Simulation summary

Q: What does r²SCAN+D3(BJ) give for AgCu2SbTe4 (space group I-42m) (-1.5% biaxial strain in the (110) plane)?
A: The average volume per atom is 28 A^3/atom.

Q: What does PBEsol+D3(BJ) give for GePb₃C₃Sn (space group Cm) (remark: doubtful: it includes the strain energy of another functional's geometry)?
A: The heat of formation is 1.1 eV/atom.

Task: estimate the MACE-MPA-0 (machine-learned potential) result for SrCu₂GeP (space group I4mm) (remark: without LO-TO splitting).
Answer: top zone-centre optical mode 241 1/cm

Q: What does optB88-vdW give for Pd2Si (space group Immm)?
A: The basal-plane ρλ is 7.867 10⁻¹⁶ Ω m² and the ρλ product along [001] is 13.19 10⁻¹⁶ Ω m².

Task: estimate the rVV10 result for TiTeHBr (space group R3m) (on the lattice of ZrTeHBr).
Answer: frequency of the lowest Γ-point optical mode (negative values denote imaginary frequencies) 88.94 1/cm

Task: estimate the optPBE-vdW result for alpha-magnesium dichloride (+1.8% shear strain between [1-100] and [11-20]).
Answer: frequency of the lowest Γ-point optical mode (negative values denote imaginary frequencies) 151.5 1/cm

Q: What does HSE06 give for NbAuAl2 (space group P4/mmm) (on the lattice of NbRhAl2)?
A: The calculated VBM–CBM gap is 0.0 eV.

Task: estimate the r2SCAN result for Ga₂Si₂O₇ (space group C2/m).
Answer: hole effective mass (harmonic mean over directions) 1.622 m₀

Task: estimate the HSE06 result for Al₂BP₃ (space group P3m1) (+2% uniaxial strain along [0001]).
Answer: calculated direct gap Eg,dir 2.173 eV

Task: estimate the MACE-MPA-0 (machine-learned potential) result for kesterite-type Cu₂ZnGeTe₄ (-0.5% biaxial strain in the (001) plane).
Answer: frequency of the lowest Γ-point optical mode (negative values denote imaginary frequencies) 53.39 1/cm

Q: What does mBJ give for SiC (space group I212121)?
A: The calculated direct gap Eg,dir is 0.185 eV.
In experiments on SiC (3C, F-43m), the smallest direct gap is 6.0 eV (298 K).

Task: estimate the r2SCAN result for Ta₆CN₂ (space group P3̄1m).
Answer: a 5.326 Å, c lattice constant 4.925 Å, ρ_calc 15.45 g/cc and average nearest-neighbor distance 2.159 Å

Task: estimate the PBEsol result for InGa₄P₄Sb (space group R3m).
Answer: average volume per atom 23 A^3/atom

Q: What does HSE06 give for TiZrSn₂As₂ (space group P4mm) (remark: without LO-TO splitting)?
A: The top zone-centre optical mode is 241 1/cm.

Q: What does HISS give for ZrRu₂In (space group Fm3̄m)?
A: The DOS near EF (about ±0.2 eV) is 0.586 states/eV per atom and the mean Fermi speed is 4.570 10⁵ m/s.

Task: estimate the WC result for RbAuC₂ (space group P4/mmm) (-1.5% uniaxial strain along [001]).
Answer: strain energy Es 7.948 meV/atom and σ (uniaxial, tension positive) -6.808 GPa

Q: What does r2SCAN give for PdGa3 (space group Cmcm)?
A: The ρ_calc is 7.609 g/cc, the average nearest-neighbor distance is 2.580 Å, the a is 5.056 Å, the length of lattice vector b is 12.12 Å, the c lattice constant is 4.494 Å and the mean distance between the gallium site and the 12 closest atoms is 2.941 Å.

Q: What does r2SCAN give for θ-Al₂Cu (space group I4/mcm)?
A: The average volume per atom is 14 A^3/atom.
As measured, Al2Cu (I4/mcm) has a volume of 14.96 Å³/atom (diffraction).

Q: What does mBEEF give for KCoS2 (space group R3m)?
A: The average volume per atom is 19 A^3/atom.

Task: estimate the HSE06 result for MgTiN2 (space group R-3m) (at 4.5 GPa).
Answer: a 2.980 Å, c lattice constant 14.79 Å, ρ_calc 4.388 g/cc, average nearest-neighbor distance 2.088 Å, min. N–1NN distance 2.058 Å and maximum first-shell bond length around nitrogen 2.178 Å

Task: estimate the optPBE-vdW result for Pb2Cd2SSe3 (space group Pm).
Answer: heat of formation -0.6 eV/atom

Q: What does HSE06 give for BeGeAs2 (space group I-42d)?
A: The calculated VBM–CBM gap is 1.3 eV.

Task: estimate the rigid-ion Morse (force field) result for zinc metastannate (space group R32) (remark: without LO-TO splitting).
Answer: top zone-centre optical mode 771 1/cm

Q: What does PBEsol+D3 give for K₂CaZnF₆ (space group Fm3̄m)?
A: The electron effective mass m* is 0.53 m₀.

Q: What does r2SCAN give for VRuBi (space group F4̄3m)?
A: The hole effective mass (harmonic mean over directions) is 0.760 m₀.

Task: estimate the SevenNet-0 (machine-learned potential) result for Na₂HOBr (space group P2₁/m).
Answer: heat of formation -1.5 eV/atom

Task: estimate the r²SCAN+D3(BJ) result for Ta₂Se (space group P4/nmm) (+3% biaxial strain in the (001) plane).
Answer: DOS near EF (about ±0.2 eV) 0.503 states/eV per atom, strain energy Es 36.08 meV/atom and direction-averaged in-plane stress σip (positive for tension) 10.09 GPa

Task: estimate the PET-OMAD-S (machine-learned potential) result for HgZn3Se4 (space group Amm2).
Answer: average volume per atom 24 A^3/atom

Q: What does LDA give for titanium(IV) sulfide (space group P4₂/mnm) (remark: without LO-TO splitting)?
A: The top zone-centre optical mode is 422 1/cm.

Task: estimate the PBEsol result for BiAlS₃ (space group P2₁/m) (remark: without LO-TO splitting).
Answer: top zone-centre optical mode 419 1/cm

Q: What does HISS give for KCaYF6 (space group P-6)?
A: The electron effective mass m* is 0.63 m₀.

Q: What does r2SCAN give for AgHg₂AlS₄ (space group I4̄2m)?
A: The average volume per atom is 24 A^3/atom.